[EAM (force field)] Ni₂CuAl₃ (Pm, monoclinic) (remark: doubtful: it relaxed to a cell whose proportions differ from the given one's by over 8%): Hill shear modulus = 29.63 GPa, polycrystalline Young's modulus (Hill) = 79.25 GPa
[vdW-DF2] Sr₃Ni₂O₅ (Immm, orthorhombic), under biaxial strain of +2.4% in the (100) plane (remark: doubtful): E(ε) − E(0) = 11.66 meV/atom, average in-plane stress (tensile positive) = 4.628 GPa
[PBE] Co₂PtCu₄ (R3m, rhombohedral), under biaxial strain of -3.6% in the (0001) plane: calculated E_g = 0.00 eV
[PBE] SnSSe, atomically thin sheet, -1.6% equibiaxial in-plane strain (remark: doubtful): EA = 5.59 eV
[RPBE] barium silicide (BaSi₂) (P6/mmm, hexagonal), at 0.5 GPa: volume = 26.1 Å^3/atom; vs lab value: BaSi2 (P6/mmm) at ambient pressure: volume = 26.87 Å³/atom (diffraction)
[PBE] ordered PtNiGa₁.₅Al₁.₅ (Pm, monoclinic): volume = 15.3 Å^3/atom
[mBJ] SrFe₂HfO₆ (R3, rhombohedral), under biaxial strain of +1% in the (0001) plane: net magnetic moment μ = 0.00 μ_B/atom
[PBEsol+D3] CdF2, sheet: EA = 4.89 eV
[PBE] TiHfCN (P4/mmm) (remark: without LO-TO splitting): highest optical phonon frequency at Γ = 623 cm-1
[PBE] NbSnSe₄, atomically thin sheet, with the lattice vectors of NbSnS₄: calculated E_g = 0.00 eV
[PBEsol] ordered Cd₀.₅Zn₀.₅Ga₂O₄ (F4̄3m, cubic): calculated E_g = 1.98 eV
[PET-MAD-S 1.6 (machine-learned potential)] PbBe₂Ge₂ (P4/nmm, tetragonal): lowest zone-center optical phonon frequency (negative if imaginary) = -47.18 cm-1